| Compound | Space group | Case | experimental value | Functional | Remark | Result |
|---|---|---|---|---|---|---|
| Sn2SSe | Imma | - | - | PET-OMat-S (machine-learned potential) | - | volume 26.4 Å³/atom |
| Hf₂SSe₃ | P3m1, No. 156 | - | - | PBE+D3(BJ) | doubtful | mean electronic relative permittivity 12.05 |
| BaPd2P2 | P4/mmm | on the lattice of BaPd2As2 | - | vdW-DF-cx | doubtful | density of states within about 0.2 eV of the Fermi level 0.256 states/eV per atom |
| Hf3SnS8 | - | sheet | - | DFT (PBEsol) | - | formation energy -1.26 eV/atom |
| Zn₃MgS₂Se₂ | P3m1, No. 156 | 4 GPa | - | DFT (PBEsol) | - | electron effective mass 0.16 m_e |
| SnPbCSe | P3m1, No. 156 | - | - | DFT-LDA | - | volume 23.8 Å³/atom |
| CdZn5S5Se | P3m1 | +2% biaxial strain in the (11-20) plane | - | DFT (PBE) | - | volume 22.1 Å³/atom |
| copper pyrovanadate (Cu₂V₂O₇) | C2/m, No. 12 | - | Cu2V2O7 (Fdd2): ordered moment = 0.84 μB (for Cu, 5 K, neutron powder diffraction) | LDA+U | doubtful | largest spin moment on one atom 0.697 μB |
| cesium hexafluorobismuthate (CsBiF₆) | R3̄, No. 148 | +0.5% biaxial strain parallel to (0001) | - | DFT (PBE) | - | lowest optical phonon at the zone centre (negative if imaginary) 45.39 cm⁻¹; mean electronic relative permittivity 2.185; long-wavelength refractive index (mean over directions) 1.478; birefringence (extraordinary less ordinary index) 0.013 |
| indium monosulfide (InS) | R3m, No. 160 | in the unit cell of InSe | unstrained InS (β, orthorhombic): smallest direct gap = 2.58 eV | DFT-LDA | - | theoretical smallest direct gap 0.221 eV |
| GaLi₂Sr | R3̄m, No. 166 | - | - | DFT (PBE) | - | density of states within about 0.2 eV of the Fermi level 0.615 states/eV per atom; mean Fermi velocity 4.050 10⁵ m/s |
| W3CrB8 | P3m1 | - | - | DFT (PBE) | - | theoretical band gap 0.00 eV |
| Cd7ZnSe8 | P3m1 | - | - | DFT (PBEsol) | - | theoretical smallest direct gap 0.505 eV |
| Hf₂CO₂ | I4̄m2, No. 119 | 3 GPa | - | DFT (PBE) | - | volume 14.4 Å³/atom |
| Bi₃Sb₂Te₅ | R3̄m, No. 166 | under uniaxial strain of +2% in the [0001] direction | - | DFT (r2SCAN) | - | density of states within about 0.2 eV of the Fermi level 0.563 states/eV per atom |
| K₄PCl | P6̄m2, No. 187 | - | - | PET-MAD-S 1.6 (machine-learned potential) | - | bulk modulus 16 GPa |